CuIn2Sn2 [C2/c] by PBE (remark: doubtful: it includes the strain energy of another functional's geometry) → ΔEf 0.03 eV per atom
Cs4CdPb3Br12 [Im-3m], +2.4% biaxial strain in the (001) plane, other dimensions held by r²SCAN → energy relative to the unstrained structure 7.247 meV per atom, average in-plane stress (tensile positive) 1.214 GPa
Ga3Al3AsP5 [P1] by PBE → maximum distance from Al to its first-shell neighbors 2.458 Å
Ba2SnTiO6 [P4/mmm] by PBEsol → mean atomic volume 13.4 Å³ per atom
LaRuFe2O6 [R3] by SevenNet-l3i5 (machine-learned potential) → wavenumber of the lowest-lying optical phonon at the Brillouin zone centre (negative if imaginary) 99.73 1/cm
alpha-stannous oxide [P4/nmm] by r2SCAN+rVV10 (remark: doubtful: so small a gap may close between the k-points) → theoretical bandgap 0.05 eV [expt.: band gap = 0.7 eV]
Au3CuSn4 [P-3m1] by PBEsol → lattice parameter a 4.279 Å, unit-cell edge length c 10.82 Å, ρ_calc 10.93 g/cm^3, mean NN distance 2.720 Å, shortest Cu nearest-neighbour distance 2.588 Å, maximum distance from Cu to its first-shell neighbors 2.744 Å
monoclinic manganese metavanadate by PBEsol → lattice parameter a 9.267 Å, b-axis length 3.496 Å, unit-cell edge length c 6.560 Å, ρ_calc 4.314 g/cm^3, mean NN distance 1.762 Å, β (conventional cell) 113.7 ° [expt.: a = 9.301, b = 3.532, c = 6.752 Å (powder XRD, on the paper's own axes)]
Ni2CuSn [Fm-3m] by PBE → lattice parameter a 5.993 Å, ρ_calc 9.246 g/cm^3, mean NN distance 2.595 Å, shortest Cu nearest-neighbour distance 2.595 Å, maximum distance from Cu to its first-shell neighbors 2.595 Å [expt.: a = 5.934 Å (D0_3)]
ZrCrN2 [P4/mmm] by PW91 (remark: doubtful: it includes the strain energy of another functional's geometry) → ΔEf -1.07 eV per atom
InGaSe3 [R32] by r2SCAN+SOC (remark: doubtful) → electronic DOS in a window of about ±0.2 eV centered on the Fermi energy 0.016 states/eV per atom
LiBSe2 [P3m1], +3% biaxial strain in the (0001) plane by LDA → energy relative to the unstrained structure 12.52 meV per atom, average in-plane stress (tensile positive) 3.732 GPa
BaSrHf2O6 [P4/mmm], +2.4% shear strain between [110] and [001] by r²SCAN (remark: doubtful: the result may have an error that comes from the set-up or the analysis) → electron effective mass m* 0.49 m_e
Ga2AlNAs2 [I-4m2] by PET-OMAD-S (machine-learned potential) → compression modulus 89 GPa
Hf3ZrO8 [I-42m], +2.4% biaxial strain in the (100) plane, other dimensions held by PBE → average in-plane stress (tensile positive) 6.886 GPa
Sc2GaN3 [P-3m1], -1.2% biaxial strain in the (0001) plane by r²SCAN → electron effective mass m* 0.41 m_e